Calculated properties

crystal; symmetry; system; functional; remark; result; observed
CrSbS3; Pnma; -; mBEEF; -; maximum atom-resolved spin moment 3.089 μ_B; ordered moment 2.37 μB (for Cr, neutron powder diffraction)
(001) Mo5NbW6 surface; Immm; 13.4 Å thick layer; LDA; -; workfunction 4.58 eV; -
ordered Sn0.25Si0.25Ge0.5; P-4m2; Ga substituting for Si (site 1 of 2), on 1 of 8 sublattice sites; PBEsol; -; ΔE_sub 0.01 eV; -
ScSeCl; Pmmn; sheet, 1 layer; EV93; -; me* 1.11 m₀; -
BaIrNiAs2; I-4m2; neutral Ni vacancy, 25-atom cell; HSE06; -; density of states N(E) averaged over approximately EF ± 0.4 eV 0.599 states/eV per atom; -
(110) CuTi2W surface; P4/mmm; 8.9 Å thick layer; r2SCAN; -; density of states N(E) averaged over approximately EF ± 0.2 eV 0.964 states/eV per atom; -
shcherbinaite (O5V2); -; -; LDA; -; "calculated width of the largest electronic gap close to EF 1.740 eV; calculated energy gap between occupied and unoccupied states 1.740 eV"; band gap 2.23 eV
C4HfTa2W; P2/m; -; PBEsol; doubtful: the cell and its end members may not have kept one structure; mixing energy relative to Ta3WC4 and Hf3WC4 in the R-3m structure -21.77 meV/atom; -